Computed values

In experiments on unstrained Pb0.5Sn0.5Te (alloy, cubic rocksalt, Fm-3m), the highest zone-centre phonon is 29.04 cm⁻¹ (5 K, inelastic neutron scattering). We ran HISS on PbSnTe2 (No. 160) (uniaxially strained by -2.4% along [1-100]) (remark: without LO-TO splitting) and found that its ω_max(Γ) is 149 cm^-1.